Calculated properties

* In4Al2PSb5 [P3m1], Te substituting for Sb (site 1 of 5), 1 in 15: MACE-MPA-0+D3(BJ) (machine-learned potential) energy of substitution -0.33 eV
* SrSnP, (100)-cut slab, about 9 Å thick (on the ordered crystal's own axes), with Sb for the outermost Sn: PBE+D3(BJ) E<sub>vac</sub> − E<sub>F</sub> 3.62 eV
* monoclinic YScAlN<sub>3</sub> [C2/m]: DFT (PBE) orientationally averaged effective hole mass (harmonic average) 0.425 m_0
* SnGe [R-3m], (0001) surface, 7.2 Å film, hydrogen-capped: DFT (PBEsol) (remark: doubtful) E<sub>vac</sub> − E<sub>F</sub> 4.63 eV
* tetragonal CdZn<sub>4</sub>Te<sub>5</sub> [I-4m2], (100) slab, 8.9 Å film: PET-OMAD-S (machine-learned potential) surface energy σ 0.29 J m⁻²
* orthorhombic Ti<sub>2</sub>Pt<sub>2</sub>AlAs [Pmn2<sub>1</sub>], (100) slab, 5.8 Å film: DFT (PBEsol) (remark: doubtful: the cells may differ in a second way, such as a distortion that only some of them made, so their differences needn't come from the stated change) surface energy σ 1.76 J m⁻²
* orthorhombic W<sub>3</sub>Mo<sub>2</sub> [Fmmm], (010) slab, 4.5 Å film: DFT (PBE) computed energy band gap 0.00 eV
* orthorhombic In<sub>2</sub>Ga<sub>2</sub>PAs<sub>2</sub>Sb [Pmm2]: DFT-LDA E<sub>form</sub> -0.20 eV atom⁻¹
* rhombohedral GeSb<sub>2</sub>STe<sub>3</sub> [R3m], Cd substituting for Sb (Cd<sub>Sb</sub>) (next to 6 Te), 1 in 8: DFT-LDA (remark: doubtful: it includes the strain energy of another functional's geometry) energy of substitution -0.24 eV
* GdYSb2 [R-3m], (11-20) surface, 4.4 Å film: r²SCAN+D3(BJ) ionization energy 4.51 eV
* orthorhombic MgCu<sub>2</sub>SiSe<sub>4</sub> [Pmn2<sub>1</sub>]: DFT (PBEsol) V/N 21.6 Å^3/atom; vs observed: volume = 21.98 Å³/atom (293 K, diffraction)
* cubic In<sub>4</sub>SbP<sub>3</sub> [P-43m]: GFN1-xTB (tight binding) bulk modulus B 62 GPa
* LiBC5 [Amm2], (010) surface, 7.6 Å film: PBEsol+D3 ionization energy 5.11 eV
* rhombohedral Lu<sub>2</sub>PBi [R-3m], (11-20) slab, 4.0 Å film: DFT (PBEsol) avg. NN distance r<sub>NN</sub> 2.692 Å, height difference between the highest and lowest nuclei in the film 3.150 Å, minimum nearest-neighbour distance 2.590 Å
* Cu, (111) film, about 10 Å thick, with Ni for the outermost Cu: revPBE E<sub>vac</sub> − E<sub>F</sub> 4.96 eV
* monoclinic HfTaSi<sub>4</sub> [P2<sub>1</sub>/m]: DFT (PBE) (remark: doubtful: it includes the strain energy of another functional's geometry) E<sub>form</sub> -0.39 eV atom⁻¹
* AuAg, (11-20)-cut slab, about 9 Å thick ({110} on the underlying cubic axes), with Zn for the outermost Ag: DFT (PBEsol) electronic DOS in a window of about ±0.2 eV centered on the Fermi energy 0.291 states/eV per atom
* orthorhombic Ta<sub>2</sub>NbSi<sub>6</sub> [C222]: MACE-MPA-0 (machine-learned potential) bulk modulus B 247 GPa
* monoclinic InGa<sub>4</sub>Sb<sub>5</sub> [Cm], Zn substituting for Ga (Zn<sub>Ga</sub>) (site 3 of 4), 8.33% Zn: BLYP computed energy gap between occupied and unoccupied states 0.000 eV
* wurtzite ZnO [P6<sub>3</sub>mc], (10-10) slab, 5.7 Å film: PW91 surface energy σ 1.00 J m⁻²
* hexagonal WMoO<sub>4</sub> [P-6m2], Cl substituting for O (Cl<sub>O</sub>) (next to 3 W), 25% Cl: PBE+D3(BJ) cell parameter a 2.863 Å, c-axis lattice parameter 10.85 Å, average distance from the dopant site to its 3 nearest neighbors 2.515 Å, relative change in volume per atom 12.14 %
* Ge7C [P-43m], neutral Ge vacancy (next to 4 Ge), 32-atom cell: DFT (PBEsol) mean radial displacement of the defect's first coordination shell (positive outward) -0.411 Å, maximum atomic displacement in the host lattice 0.461 Å
* rock-salt SrO [Fm-3m], (110) surface, 3.6 Å film: DFT (PBEsol) ionization energy 3.20 eV
* trigonal NbMoS<sub>2</sub>Se<sub>2</sub> [P3m1], W substituting for Mo (W<sub>Mo</sub>), 1 in 4: r²SCAN+D3(BJ) (remark: doubtful) electronic DOS in a window of about ±0.4 eV centered on the Fermi energy 0.369 states/eV per atom